| compound | symmetry | system | experimental value | functional | remark | result |
|---|---|---|---|---|---|---|
| WMoSe₃Te | P3m1, #156 | phosphorus replacing tellurium (next to 3 W), doped with 16.7% phosphorus | - | PBE+D3(BJ) | - | computed widest gap near the Fermi level 0.216 eV; computed gap between filled and empty levels 0.000 eV |
| ZrTiO₄ | I4̄m2, #119 | indium replacing titanium, on 1 of 5 sublattice sites | undoped ZrTiO4 (alloy, Pbcn): band gap 3.65 eV (diffuse reflectance at room temperature) | PBEsol | doubtful | computed widest gap near the Fermi level 2.909 eV |
| In₃GaAl₂N₆ | P1, #1 | - | - | HSEsol | - | computed widest gap near the Fermi level 2.029 eV; computed gap between filled and empty levels 2.029 eV |
| LiBr | I4/mmm, #139 | tellurium replacing bromine, +2% (001) epitaxial strain, dopant fraction 1/16 | undoped LiBr (NaCl structure, Fm-3m): band gap 7.6 eV | PBEsol | - | computed widest gap near the Fermi level 3.437 eV; computed gap between filled and empty levels 0.000 eV |
| AgAlO2 | P63/mmc | - | AgAlO2 (orthorhombic β, Pna21): band gap 2.95 eV | HSE06+D3(BJ) | - | computed widest gap near the Fermi level 2.980 eV; computed gap between filled and empty levels 2.980 eV |
| 4H-ZnS | P63mc | neutral S vacancy (site 1 of 2), 32-atom cell | undoped ZnS (4H, P63mc): band gap 3.85 eV | AM05 | - | computed widest gap near the Fermi level 1.711 eV; computed gap between filled and empty levels 1.711 eV |
| ScInGa₂O₆ | P3̄m1, #164 | zinc replacing gallium, on 1 of 6 sublattice sites | - | HSE06 | - | computed widest gap near the Fermi level 2.809 eV; computed gap between filled and empty levels 0.972 eV; net spin moment of the cell 1 μB; largest spin moment on one atom 0.327 μB |
| Ge₃Si₁₃ | R3m, #160 | - | - | HSE06 | - | computed widest gap near the Fermi level 0.964 eV; computed gap between filled and empty levels 0.964 eV |
| LiBiO₃ | R3̄c, #167 | nitrogen replacing oxygen, doped with 16.7% nitrogen | undoped LiBiO3 (Pccn): band gap 1.63 eV | HSE06@PBE | - | computed widest gap near the Fermi level 1.558 eV; computed gap between filled and empty levels 1.002 eV; net spin moment of the cell 1 μB; largest spin moment on one atom 0.339 μB |
| Ge2SSe | - | neutral Se vacancy in a sheet, 32-atom cell | - | r2SCAN | - | computed widest gap near the Fermi level 0.995 eV; computed gap between filled and empty levels 0.995 eV |
| RuSeTe | Pmn2₁, #31 | - | - | PBE | - | computed widest gap near the Fermi level 0.428 eV; computed gap between filled and empty levels 0.428 eV |
| Cd₂TeSe | P4̄m2, #115 | neutral tellurium monovacancy, 32 atoms/cell | - | PBE+D3 | - | computed widest gap near the Fermi level 1.110 eV; computed gap between filled and empty levels 1.110 eV |